Calculated properties

Formula  Symmetry  Theory  Result  experiment
intermetallic IrCo3  #187  DFT-PBEsol  lattice parameter a 2.581 angstrom; c lattice constant 8.045 angstrom  -
gallium aluminum nitride GaAlN2  #156  DFT-r2SCAN  lattice parameter a 3.143 angstrom; c lattice constant 5.093 angstrom; mass density 4.752 g/cm³; average nearest-neighbor distance 1.906 angstrom; mean interatomic distance between aluminum and its 4 nearest neighbouring atoms 1.901 angstrom  -
Hf3Zr2C5  R-3m  DFT-PBE  lattice parameter a 3.304 angstrom; c lattice constant 40.47 angstrom  -
WSiC2  #160  DFT-PBEsol  lattice parameter a 3.089 angstrom; c lattice constant 16.75 angstrom  -
GaAlB2N4  #38  DFT-r2SCAN  lattice parameter a 2.813 angstrom; lattice constant b 5.621 angstrom; c lattice constant 8.345 angstrom  -
ZnCdRh4O8  F-43m  DFT-PBEsol  lattice parameter a 8.641 angstrom  -
Pb2SSe  P4/nmm  DFT-PBEsol  lattice parameter a 4.245 angstrom; c lattice constant 12.03 angstrom; mass density 8.047 g/cm³; average nearest-neighbor distance 2.956 angstrom; smallest interatomic separation 2.923 angstrom  -
rubidium carbide RbC8  #191  DFT (LDA)  lattice parameter a 4.923 angstrom; c lattice constant 5.435 angstrom; mass density 2.643 g/cm³; average nearest-neighbor distance 1.604 angstrom; smallest interatomic separation 1.421 angstrom  -
calcium manganese oxide Ca2Mn3O8  #12  DFT-PBEsol  lattice parameter a 10.96 angstrom; lattice constant b 5.810 angstrom; c lattice constant 4.921 angstrom  a = 11.023, b = 5.846, c = 4.943 Å (300 K, neutron powder diffraction, on the paper's own axes)
chalcopyrite MgSnAs2  -  DFT-PBE  lattice parameter a 6.152 angstrom; c lattice constant 12.08 angstrom  -
Nb2OC  #44  DFT-PBEsol  lattice parameter a 2.923 angstrom; lattice constant b 2.936 angstrom; c lattice constant 10.30 angstrom; mass density 8.034 g/cm³; average nearest-neighbor distance 2.229 angstrom; mean interatomic distance between carbon and its 6 nearest neighbouring atoms 2.231 angstrom  -
Ba3Zn3P2TeO14  P321  DFT-PBE  lattice parameter a 8.626 angstrom; c lattice constant 5.352 angstrom; mass density 4.920 g/cm³; average nearest-neighbor distance 1.862 angstrom; mean interatomic distance between phosphorus and its 4 nearest neighbouring atoms 1.560 angstrom  a = 8.474, c = 5.282 Å (293 K, diffraction)